Computed values

ordered PtGe0.25Si0.75 (space group Pmc2_1), neutral V(Si) defect (site 2 of 3), 32-atom cell
functional: GGA-PBEsol
mean outward shift of the defect site's first shell of neighbours: 0.003 Å
largest shift of a host atom: 0.119 Å

ordered Hf0.5Ti0.5O2 (space group C2/m), (100) facet, 6.1 Å film
functional: PBE+U
electron affinity: 3.1 eV

silver diphosphide (AgP2) (space group P2_1/c), (001) facet, 10.9 Å film
functional: PET-OMat-S (machine-learned potential)
surface energy: 0.9 J/m2

MgZnF4, (100) film, about 13 Å thick ({110} on the underlying tetragonal axes), with H for the outermost F
functional: GGA-PBE
calculated band gap: 2.3 eV

MoSTe, Br(S) defect in a sheet, 1 in 12
functional: GGA-PBE
remark: doubtful
substitution energy: 1.0 eV

Mn3Zn2Al (space group P4/mmm), (110) facet, 3.9 Å film
functional: GGA-PBE
work function: 4.3 eV

WSTe (space group Pm), two-dimensional structure, 1 layer
functional: PBE+D3(BJ)
work function: 4.4 eV

ordered GaTe0.75Se0.25 (space group P3m1), neutral V(Ga) defect (site 2 of 4), 32-atom cell, from the pure elements
functional: LDA
remark: doubtful: it includes the strain energy of another functional's geometry
formation energy: 1.9 eV

cadmium monoxide (CdO) (space group Fm-3m), (001) facet, 11.8 Å film
functional: SevenNet-0 (machine-learned potential)
surface energy: 0.5 J/m2
measured: CdO (Fm-3m): mean surface energy 0.5 J/m² (rough surface enthalpy from heat of dissolution of powder, heat of solution calorimetry)

NaCuCl2 (space group P3m1), (11-20) facet, 4.1 Å film
functional: HSE
calculated band gap: 3.6 eV

ordered NbS0.5Se1.5 (space group P3m1), P(S) defect, 1 in 4
functional: optB88-vdW
density of states within about 0.4 eV of the Fermi level: 0.633 states/eV per atom

ordered Hf0.2Ti0.8N (space group R-3m)
functional: r2SCAN+D3(BJ)
density of states within about 0.4 eV of the Fermi level: 0.379 states/eV per atom

FeCoSi4 (space group R-3m), (11-20) surface, 3.8 Å film
functional: GGA-PBEsol
remark: doubtful
mean distance to the nearest neighbour: 2.271 Å
distance between the film's outermost nuclei: 2.075 Å
shortest distance between two atoms: 2.265 Å

In3GaAl2As6 (space group Pm)
functional: r²SCAN
hole mass (harmonic mean over directions): 0.136 m_e
energy of mixing from In2AlAs3 and Ga2AlAs3 in the Pm structure: 13.91 meV/atom

aluminium monoselenide (AlSe) (space group C2/m), two-dimensional structure, 5 layers
functional: r2SCAN+D3(BJ)
hole mass (harmonic mean over directions): 0.746 m_e

lead aluminate (PbAl2O4) (space group Ama2)
functional: PBE0@PBE
calculated band gap: 6.1 eV

ordered In0.4Ga0.6P0.4As0.6 (space group Imm2)
functional: PET-OMat-S (machine-learned potential)
formation energy: -0.3 eV/atom

AgCu3O2 (space group Cmce), (110) facet, 4.4 Å film
functional: GGA-PBEsol
remark: doubtful: the cells may differ in a second way, such as a distortion that only some of them made, so their differences needn't come from the stated change
calculated band gap: 0.7 eV

Cd3SSeTe (space group Imm2), (100) surface, 6.6 Å film
functional: GGA-PBE
electron affinity: 4.2 eV

Ba4Ti2PtO10 (space group Cmce), neutral H(i) defect, 34-atom cell
functional: GGA-PBEsol
largest shift of a host atom: 0.480 Å

CsTlClI (space group P4mm), (110) facet, 6.8 Å film
functional: GGA-PBEsol
ionization potential: 4.9 eV

ordered BaZr0.5Hf0.5O3 (space group P4/mmm)
functional: HSE
calculated band gap: 4.7 eV

Fe2PtNi (space group Pmmm)
functional: GGA-PBEsol
lattice constant a: 2.615 Å
lattice constant b: 3.611 Å
lattice constant c: 5.155 Å
density: 12.47 g/cm³
mean distance to the nearest neighbour: 2.484 Å
shortest distance between two atoms: 2.413 Å

Mo5As4 (space group I4/m), (110) facet, 6.8 Å film
functional: GGA-PBE
density of states within about 0.2 eV of the Fermi level: 0.883 states/eV per atom

NaCd3 (space group Fm-3m)
functional: PBE+D4
density of states within about 0.4 eV of the Fermi level: 0.312 states/eV per atom

NbW3Se8 (space group Pm)
functional: r2SCAN+D3(BJ)
density of states within about 0.4 eV of the Fermi level: 0.340 states/eV per atom

ordered Ge0.8125Si0.1875 (space group Cm), neutral V(Ge) defect (site 1 of 10), 32-atom cell, Ge-rich
functional: GGA-PBE
remark: doubtful
formation energy: 2.1 eV

2H-tantalum disulphide
functional: PBE+D3(BJ)
volume: 19 Å³/atom
measured: volume 19.18 Å³/atom (diffraction)

Ge3Si13 (space group Cm), P substituting for Si (site 7 of 13), 7.69% P
functional: r²SCAN
calculated gap between filled and empty levels: 0.000 eV

YSc2N3 (space group I4/mmm), (110) facet, 4.6 Å film
functional: AM05
electron affinity: 2.4 eV

In2GaTe2Se (space group P3m1), (11-20) facet, 8.4 Å film
functional: revPBE
density of states within about 0.2 eV of the Fermi level: 0.215 states/eV per atom

IrRhCu6 (space group P-6m2), neutral C interstitial, 24-atom cell
functional: GGA-PBEsol
density of states within about 0.4 eV of the Fermi level: 0.632 states/eV per atom